Calculations on PbY2Si2S8 [Cc, No. 9] with DFT-r2SCAN yield a V/N of 22.9 Å^3/atom. With DFT-r2SCAN, we obtain for CsCuIrS3 [P2_1/m, No. 11] a V/N of 22.7 Å^3/atom. Calculations on Mg2TiRh5B2 [P4/mbm] with DFT-r2SCAN yield a V/N of 12.9 Å^3/atom. Calculations on Ti3TaW [C2/m, No. 12] with DFT-r2SCAN yield a V/N of 16.9 Å^3/atom. With DFT-r2SCAN, we obtain for ZrPt8 [I4/mmm, No. 139] a V/N of 15.7 Å^3/atom. With DFT-r2SCAN, we obtain for Eu2Nb2O7 [C2/m, No. 12] a V/N of 17.3 Å^3/atom. Calculations on Rb4H2S [I4_1/amd, No. 141] with r2SCAN+rVV10 yield a V/N of 32.0 Å^3/atom. Calculations on Cs3AlS3 [P2_1/c, No. 14] with r2SCAN+rVV10 yield a V/N of 33.3 Å^3/atom. Calculations on CsHgNiF6 [Imma] with r2SCAN+U yield a V/N of 16.1 Å^3/atom. Calculations on Sm5Ir3 [P4/ncc] with DFT-r2SCAN yield a V/N of 24.8 Å^3/atom. With r2SCAN+rVV10, we obtain for actinium iodide (AcI3) [P6_3/m, No. 176] a V/N of 41.8 Å^3/atom. Calculations on Sr2Rh4InGe3 [P-4m2, No. 115] with DFT-r2SCAN yield a V/N of 19.4 Å^3/atom. Calculations on Mn3AsN [I4/mcm, No. 140] with DFT-r2SCAN yield a V/N of 13.7 Å^3/atom. Calculations on KPu2Cl7 [Cmmm, No. 65] with r2SCAN+rVV10 yield a V/N of 32.0 Å^3/atom. With DFT-r2SCAN, we obtain for TiPdZn [P-62m] a V/N of 14.9 Å^3/atom. With DFT-r2SCAN, we obtain for LiMgPdF6 [P42nm] a V/N of 11.1 Å^3/atom. Calculations on CuAlSe2 [R3m] with DFT-r2SCAN yield a V/N of 21.8 Å^3/atom. Measurements on CuAlSe2 (I-42d) find a volume of 21.54 Å³/atom (diffraction). Calculations on Ca4RhO6 [R-3c, No. 167] with DFT-r2SCAN yield a V/N of 12.6 Å^3/atom. Calculations on AuSe4S2Cl2 [P-1, No. 2] with r2SCAN+rVV10 yield a V/N of 25.6 Å^3/atom. Calculations on silver tantalate (AgTaO3) [R3c, No. 161] with DFT-r2SCAN yield a V/N of 12.1 Å^3/atom. As measured, it has a volume of 12.10 Å³/atom (diffraction). Calculations on LaMn2B6 [Immm] with DFT-r2SCAN yield a V/N of 9.7 Å^3/atom. With DFT-r2SCAN, we obtain for NiPdB [Fdd2] a V/N of 10.8 Å^3/atom. With r2SCAN+rVV10, we obtain for Na5P3O10·6H2O [P-1] a V/N of 10.2 Å^3/atom. With r2SCAN+rVV10, we obtain for C16H28Cl2N4NiO8 [P-1, No. 2] a V/N of 8.9 Å^3/atom.